hafnium(III) nitride in P63/mmc, No. 194, starting from the P63/mmc structure / MACE-MPA-0 (machine-learned potential) / bulk elastic modulus: 271 GPa; vs experiment: HfN (rock salt, Fm-3m): bulk modulus 306 GPa
Mg2ScAu2Ga2 in R-3m, No. 166 / PET-OMat-S (machine-learned potential) / bulk elastic modulus: 78 GPa
HfTiW2Si2 in Amm2, No. 38 / MACE-MPA-0 (machine-learned potential) / bulk elastic modulus: 229 GPa
Ba4RuAu in C2/m, No. 12 / r²SCAN / bulk elastic modulus: 11 GPa
Ti2O3 in Ia-3, on the lattice of Mn2O3 / r²SCAN / bulk elastic modulus: 227 GPa; vs experiment: unstrained Ti2O3 (R-3c): bulk modulus 206 GPa (powder, synchrotron X-ray diffraction in a diamond anvil cell)
ZrPtSi in P-62m, No. 189 / SevenNet-l3i5 (machine-learned potential) / bulk elastic modulus: 185 GPa
Ca2PdAu3In2 in P3m1 / r²SCAN / bulk elastic modulus: 78 GPa
LaTlTe2 in R-3m, No. 166 / optB88-vdW / bulk elastic modulus: 31 GPa
ZrAg3 in P4/nmm, No. 129 / PET-MAD-S 1.6 (machine-learned potential) / bulk elastic modulus: 84 GPa
Ge5S7 in C2/m, No. 12 / MACE-MPA-0 (machine-learned potential) / bulk elastic modulus: 11 GPa
Ga5AsSb4 in I-4, No. 82 / PBEsol / bulk elastic modulus: 54 GPa
Au2SnBi in P-6m2, P-6m2 order with 50% unlike pairs / PET-OMat-S (machine-learned potential) / bulk elastic modulus: 67 GPa
Ni7Pd2 in P-62m, No. 189 / EAM (force field) / bulk elastic modulus: 137 GPa
Cd2HgZnSeTe3 in Pmm2, No. 25 / r²SCAN / bulk elastic modulus: 45 GPa
HfVCSi in R3m, No. 160 / SevenNet-l3i5 (machine-learned potential) / bulk elastic modulus: 199 GPa
Ir7In in Fm-3m, No. 225 / SevenNet-0 (machine-learned potential) / bulk elastic modulus: 308 GPa